DFT results

PdAsO4 (space group I41md, tetragonal), (110)-oriented surface, 4.6 Å thick layer by HSEsol -> computed band-gap energy 0.0 eV
Pt3SeS5 (space group Cm, monoclinic), 2D slab, 1L by HSE06+D3 -> computed band-gap energy 2.5 eV
Ti6CN2O3 (space group C2/m, monoclinic), (100)-oriented surface, 12.8 Å thick layer by r2SCAN+D3(BJ)-ATM -> computed band-gap energy 0.0 eV
Ca2MgRh3 (space group P63/mmc), (10-10) surface, 9.5 Å film by DFT-HSE06 -> computed band-gap energy 0.0 eV
ZrTa2Al4 (space group I4/mmm, tetragonal), (101)-oriented surface, 4.2 Å thick layer by r2SCAN+SOC -> computed band-gap energy 0.0 eV
WMo3ReS10 (space group Cm, monoclinic), 2D slab, 1L by HSE06+D3(BJ) -> computed band-gap energy 0.0 eV
LaBi2Sb2 (space group Cmcm), (010) surface, 13.7 Å film by DFT-r2SCAN -> computed band-gap energy 0.0 eV
Sc6BiSe3 (space group P21/m, monoclinic), (010)-oriented surface, 7.7 Å thick layer by DFT-HSE06 -> computed band-gap energy 0.0 eV
Ge2SSe (space group P21/c), sheet, 1 layer by GW (G0W0 from r2SCAN) -> computed band-gap energy 2.4 eV; vs experiment: bulk Ge2SSe (alloy, Pnma): band gap 1.38 eV (polarised absorption and photoreflectance)
Mg2ZnV2O8 (space group C2/m, monoclinic) by DFT-r2SCAN -> computed band-gap energy 3.4 eV
CoTeBr (space group C2/m, monoclinic), 2D slab, 2L by N12-SX -> computed band-gap energy 1.7 eV
ScTi3In3 (space group P63/m), (0001) surface, 11.7 Å film by DFT-HSE06 -> computed band-gap energy 0.0 eV